DFT results

formula & symmetry & case & theory & remark & volume [Å3/atom] & measured \\
\hline
CuZn2O3 & P3m1, trigonal & - & LDA & - & 11.2 & - \\
Cu3SbS4 & R3m, rhombohedral & at 1.5 GPa & PET-MAD-S 1.6 (machine-learned potential) & - & 19.1 & Cu3SbS4 (I-42m) at ambient pressure: volume = 19.55 Å³/atom (diffraction) \\
AlB3As4 & P-43m, cubic & - & LDA & - & 15.4 & - \\
Ga2AlSb3 & C2/m, monoclinic & +2% biaxial strain in the (001) plane & PET-OMat-S (machine-learned potential) & - & 24.4 & - \\
GaAlAs2 & P3m1 & - & RPBE & - & 24.6 & - \\
InAuPdBi & F-43m, cubic & - & PET-OMat-S (machine-learned potential) & - & 22.0 & - \\
SnSi4CGe4 & Imm2, orthorhombic & - & PBE & - & 20.6 & - \\
LaYAl2O6 & I-42m, tetragonal & +0.8% biaxial strain in the (001) plane & PET-OMat-S (machine-learned potential) & - & 10.8 & - \\
LiBSiSe4 & I-4, tetragonal & - & r2SCAN & - & 21.8 & - \\
rock-salt NaH & - & -1% biaxial strain in the (001) plane & SCAN & - & 13.4 & unstrained NaH (Fm-3m): volume = 14.53 Å³/atom (diffraction) \\
wurtzite GaP & P63mc, hexagonal & - & PET-MAD-S 1.6 (machine-learned potential) & - & 20.2 & GaP (F-43m): volume = 20.24 Å³/atom (diffraction) \\
Al4TeSe2S & P3m1 & -0.75% biaxial strain in the (0001) plane & LDA & - & 24.4 & - \\
wurtzite ZnS & P63mc & -2% biaxial strain in the (0001) plane & PET-MAD-S 1.6 (machine-learned potential) & - & 19.1 & unstrained ZnS (P63mc): volume = 19.81 Å³/atom (diffraction) \\
Sr2ZrRuO6 & C2/m, monoclinic & -0.8% uniaxial strain along [001] & PBE & - & 13.3 & - \\
Au2In & P63/mmc, hexagonal & - & PBEsol & - & 18.5 & - \\
γ-CuI & - & - & PBEsol & - & 26.2 & volume = 29.08 Å³/atom (diffraction) \\
ThIrAl & P-62m, hexagonal & - & r2SCAN & - & 20.6 & - \\
ZrSiO4 & Cmmm, orthorhombic & - & MACE-MPA-0+D3(BJ) (machine-learned potential) & - & 10.4 & ZrSiO4 (I41/amd): volume = 10.95 Å³/atom (diffraction) \\
ordered In1.5Ga0.5O3 & R3, rhombohedral & - & PET-MAD-S 1.6 (machine-learned potential) & - & 11.9 & - \\
GeSc2Se2Te2 & R3m, rhombohedral & +2% biaxial strain in the (0001) plane & rVV10 & - & 27.9 & - \\
Ti2ZrTa2Si5 & R3m, rhombohedral & - & r2SCAN+D3(BJ)-ATM & - & 17.1 & - \\
SnHgSeTe & Pmm2 & +1.5% uniaxial strain along [010] & PBE+D3(BJ) & - & 27.7 & - \\
AuInTe2 & P-6m2, hexagonal & at 0.5 GPa & MACE-MPA-0 (machine-learned potential) & doubtful: it relaxed to a cell whose proportions differ from the given one's by over 8% & 37.5 & - \\
chalcopyrite ZnGeAs2 & - & +1.5% uniaxial strain along [001] & PBE+D3(BJ) & - & 22.7 & unstrained ZnGeAs2 (I-42d): volume = 22.40 Å³/atom (diffraction) \\